DFT results

formula, symmetry, case, functional, remark, result, experiment
Li7Zn5Sc3S13, P3m1, -, r²SCAN, -, formation energy -1.50 eV/atom, -
Zn3Al2Sb2Te3, C2, -, HSE, -, calculated least direct gap 2.19 eV, -
ZrCdIn2, I4/mmm, -, r²SCAN, -, net magnetic moment 0.00 μB/atom, -
Tl2HgTe2, P21/c, -, r2SCAN+rVV10, -, density 8.28 g/cm³; energy above competing phases 35 meV/atom; cohesive energy 2.33 eV/atom, -
LaZnBiO, P4/nmm, -, GGA-PBE, -, density 7.82 g/cm³; energy above competing phases 33 meV/atom; cohesive energy 4.39 eV/atom; states at Fermi level 0.028 per eV per atom, -
KCuSc2S4, Cmcm, -, HSEsol, -, calculated least direct gap 1.86 eV; density 3.39 g/cm³; energy above competing phases 14 meV/atom, -
ordered In0.25Ga0.75N, Pmn2_1, -, HSE, -, calculated least direct gap 2.38 eV; density 6.42 g/cm³; energy above competing phases 37 meV/atom, "In0.25Ga0.75N (alloy, P63mc): band gap 2.55 eV (film, 105 nm, 295 K, optical transmission)"
NdPt3Cd2In3, Amm2, -, r²SCAN, -, formation energy -0.63 eV/atom, -
Ca2TeCl2, R-3m, -, r2SCAN+rVV10, -, density 3.15 g/cm³; energy above competing phases 51 meV/atom; cohesive energy 4.32 eV/atom, -
Lu6FeSn2, P-62m, -, r²SCAN, -, density 9.74 g/cm³; cohesive energy 4.55 eV/atom, -
CuFe2TaO6, R3, -, r²SCAN, -, largest atomic moment 3.79 μB; magnetisation 0.00 T; lead of parallel spins over the best other order -16.1 meV per magnetic atom, -
Y8As3I8, P2/m, -, r2SCAN+rVV10, -, formation energy -1.56 eV/atom, -
BaFe5O7, P1, -, r2SCAN+U, -, largest atomic moment 3.68 μB; magnetisation 0.28 T; lead of parallel spins over the best other order -88 meV per magnetic atom, -
LiSr2Ni3, P6_3/mmc, treated as non-magnetic, r²SCAN, -, formation energy 0.01 eV/atom, -
Cs2GeAs2, Ibam, -, r2SCAN+rVV10, -, density 4.48 g/cm³; cohesive energy 2.91 eV/atom, -
BaSmFe2O5, P4/mmm, -, r2SCAN+U, 4f moments left out, largest atomic moment 3.69 μB; magnetisation 0.00 T; lead of parallel spins over the best other order -123 meV per magnetic atom, -
Ta3NiSe, P4/nmm, -, r2SCAN+rVV10, -, calculated band gap 0.00 eV, -
Mn3IrPd2, P4/mmm, -, GGA-PBE, -, volume 14.2 Å³/atom, -
Mn2Sb6Se11, P-3m1, -, r2SCAN+rVV10, -, net magnetic moment 0.00 μB/atom, -
MnNiSb, F-43m, -, r²SCAN, -, density 7.01 g/cm³; energy above competing phases 414 meV/atom; cohesive energy 3.44 eV/atom; states at Fermi level 0.42 per eV per atom, density 7530 kg/m³ (C1_b half-Heusler)
SbSI, Pnma, -, HSE06+D3, -, net magnetic moment 0.00 μB/atom, -
Na3Li2Mn6P6, Cmm2, -, GGA-PBE, -, calculated band gap 0.00 eV, -
KCuF3, P4/mbm, -, GGA-PBE, -, density 3.73 g/cm³; energy above competing phases -33 meV/atom; cohesive energy 3.67 eV/atom, -
TlFeF4, P4/mbm, -, r2SCAN+U, -, density 6.06 g/cm³; energy above competing phases 12 meV/atom, -
CsRhO2, C2/m, -, r2SCAN+rVV10, -, bulk modulus 39 GPa, -
Mn3Nb6O11, P-3m1, -, GGA-PBE, -, largest atomic moment 4.01 μB; magnetisation 0.24 T; lead of parallel spins over the best other order -74 meV per magnetic atom, -
TiTeI2, C2/m, -, HSE, -, calculated least direct gap 1.03 eV; density 4.63 g/cm³; energy above competing phases 91 meV/atom, -
AgTaCl7, P-1, -, r2SCAN+rVV10, -, volume 26.2 Å³/atom, -
double perovskite Ca2FeWO6, P2_1/c, -, r²SCAN, the magnetic order is undecided, largest atomic moment 3.50 μB; magnetisation 0.40 T; size of the spin polarisation at Fermi level 100 %; lead of parallel spins over the best other order 3 meV per magnetic atom, -
Cs2MgFeO4, I-4, -, r2SCAN+U, -, calculated least direct gap 0.86 eV, -
LiWBr5, C2/m, -, r2SCAN+rVV10, -, net magnetic moment 0.00 μB/atom, -
TlSe-type TlInTe2, -, -, DD-RSH-CAM with spin-orbit coupling, -, calculated band gap 0.84 eV, band gap 0.86 eV (indirect)